* ferroelectric LiNbO₃ in No. 161, (11-20) plane strained biaxially by +1.5%: GLLB-SC calculated energy gap 5.9 eV; vs observed: unstrained LiNbO3 (R3c): optical gap 3.78 eV
* ZrTa₆C₇ (zirconium tantalum carbide) in No. 166, under 4 GPa pressure: PBEsol DOS within ~0.4 eV of EF 0.292 states/eV per atom
* Ca₂AuSbS₄ in No. 47, under 1.5 GPa pressure: PBEsol lattice parameter a 3.933 Å, lattice parameter b 5.446 Å, unit-cell edge length c 7.816 Å, D_calc 5.229 g cm⁻³, mean distance to the closest neighbouring atom 2.719 Å, average of the 6 shortest interatomic distances from the Ca site 2.757 Å
* Hf₂TiGeO₈ in No. 3: r²SCAN lattice parameter a 5.428 Å, lattice parameter b 5.445 Å, unit-cell edge length c 5.692 Å, D_calc 6.774 g cm⁻³, mean distance to the closest neighbouring atom 1.928 Å, lattice angle β of the conventional cell 118.1 deg
* ordered W₀.₅Mo₀.₅N in No. 194: SCAN (remark: doubtful: it includes the strain energy of another functional's geometry) ΔEf -0.3 eV/atom
* Al₂TaCo₃ intermetallic in No. 8: PET-OMat-S (machine-learned potential) K0 166 GPa
* CdPbTe₂ (cadmium lead telluride) in No. 156: PBEsol average electron effective mass 0.31 m_e
* TiTaNbN₃ (titanium tantalum niobium nitride) in No. 44, (010) plane strained biaxially by +2.4%: r²SCAN DOS within ~0.2 eV of EF 0.320 states/eV per atom, strain-induced change in total energy 21.26 meV atom⁻¹, average in-plane stress (tensile positive) 13.54 GPa
* NiAs-type PdBi, constrained to the PdTe lattice: PBEsol (remark: without LO-TO splitting) maximum zone-center phonon frequency (no LO-TO splitting) 200 1/cm
* WC-type NbN, +1% [0001] uniaxial strain: PBEsol lattice parameter a 2.924 Å, unit-cell edge length c 2.879 Å, D_calc 8.325 g cm⁻³, mean distance to the closest neighbouring atom 2.219 Å, distance from nitrogen to the closest atom in its first coordination shell 2.219 Å, largest N–ligand distance in the first coordination shell 2.219 Å; vs observed: unstrained NbN (P-6m2): a = 2.94, c = 2.79 Å (diffraction); unstrained NbN (cubic, Fm-3m): density 8.36 g/cm³ (theoretical (X-ray) density)
* BiSb₃S₆ in No. 160: LDA K0 49 GPa
* ordered ZnS₀.₅Se₀.₅ in No. 156, (0001) plane strained biaxially by +4.5%: PBEsol volume per atom 22 A^3/atom
* α-quartz SiO₂, (0001) plane strained biaxially by +0.5%: Tersoff (force field) strain-induced change in total energy 0.218 meV atom⁻¹, average in-plane stress (tensile positive) 0.507 GPa
* PtAu intermetallic in No. 187, -0.5% [0001] uniaxial strain: r²SCAN mean lateral strain ε_lat 0.154 %
* VTaO₄ (vanadium tantalum oxide) in No. 65, +2.4% [001] uniaxial strain: PET-OMat-S (machine-learned potential) strain-induced change in total energy 6.514 meV atom⁻¹, uniaxial tensile stress (negative in compression) 7.476 GPa
* B₂NP in No. 187, under 1.5 GPa pressure: PBE+D3(BJ) lattice parameter a 2.903 Å, unit-cell edge length c 6.354 Å, D_calc 2.386 g cm⁻³, mean distance to the closest neighbouring atom 1.676 Å, distance from boron to the closest atom in its first coordination shell 1.676 Å, largest B–ligand distance in the first coordination shell 1.676 Å
* SrTiO3 in R3m: PBEsol D_calc 5.153 g cm⁻³, mean distance to the closest neighbouring atom 2.063 Å, lattice parameter a 5.507 Å, unit-cell edge length c 6.753 Å, average of the 12 shortest interatomic distances from the Sr site 2.755 Å; vs observed: SrTiO3 (cubic, Pm-3m): density 5.1 g/cm³ (298 K)
* Ba₂ZrTiO₆ (barium zirconium titanium oxide) in No. 123, under 16 GPa pressure: PBEsol (remark: doubtful) hole effective mass (harmonic mean over directions) 1.108 m_e
* rutile GeO₂ in No. 136, (001) plane strained biaxially by +0.8%: PET-OMat-S+D3(BJ) (machine-learned potential) strain-induced change in total energy 1.272 meV atom⁻¹, average in-plane stress (tensile positive) 2.605 GPa
* NiFe intermetallic in No. 166, (0001) plane strained biaxially by +1.6%: MACE-MPA-0 (machine-learned potential) strain-induced change in total energy 5.686 meV atom⁻¹, average in-plane stress (tensile positive) 4.835 GPa
* HfPdNi intermetallic in No. 62, under 10 GPa pressure: CHGNet 0.3.0 (machine-learned potential) (remark: doubtful: it relaxed to a cell whose proportions differ from the given one's by over 8%) volume per atom 15 A^3/atom
* ordered Ge₁.₅Si₁.₅N₄ in No. 6, +3% [100] uniaxial strain: PBE largest Si–ligand distance in the first coordination shell 1.789 Å, mean lateral strain ε_lat -0.819 %
* PbMgSeTe in No. 156: PBE D_calc 4.837 g cm⁻³, mean distance to the closest neighbouring atom 2.746 Å, lattice parameter a 4.721 Å, average of the 4 shortest interatomic distances from the Mg site 2.790 Å
* Y₆ScGaN₈ (yttrium scandium gallium nitride) in No. 166: PET-OMAD-S (machine-learned potential) G_Hill 89.75 GPa, Hill-averaged Young's modulus 229.1 GPa, C11 304.4 GPa, C12 123.7 GPa, C13 88.99 GPa, C33 322.5 GPa
* In₂SiGeO₇ in No. 8, constrained to the Y₂SiGeO₇ lattice: r²SCAN mean distance to the closest neighbouring atom 1.790 Å, average of the 6 shortest interatomic distances from the In site 2.253 Å
* CSi₇ in No. 146, (0001) biaxial strain, ε∥ = +1.6%, ε⊥ = 0: GFN1-xTB (tight binding) DOS within ~0.2 eV of EF 0.113 states/eV per atom, strain-induced change in total energy 5.208 meV atom⁻¹, average in-plane stress (tensile positive) 2.882 GPa
* 2H-Si₀.₅Ge₀.₅, uniaxial strain ∥ [11-20]: -4.5%, transverse dimensions constant: PBE (remark: doubtful: the gap is so narrow that the bands may be crossed or inverted) calculated energy gap 0.1 eV; vs observed: Si0.5Ge0.5 (alloy, amorphous): optical gap 1.45 eV (film, hydrogenated a-Si,Ge:H, about 50 at.% Ge, glow discharge, Tauc plot)
* MnCr₂O₄ (manganese chromium oxide) in No. 109: PET-OMat-S (machine-learned potential) (remark: doubtful; without LO-TO splitting) maximum zone-center phonon frequency (no LO-TO splitting) 642 1/cm
* ZnMn2Se4 in Fd-3m: PBEsol net magnetic moment μ 1.1 μ_B/atom
* V₄Pd₂AlBi intermetallic in No. 8: r2SCAN+rVV10 (remark: doubtful: it includes the strain energy of another functional's geometry) ΔEf 0.0 eV/atom
* WTiS₃Se, atomically thin sheet: PBEsol DOS within ~0.2 eV of EF 0.506 states/eV per atom
* ordered Ta₀.₅Nb₀.₅P in No. 5, C2 ordering: LDA calculated energy gap 0.0 eV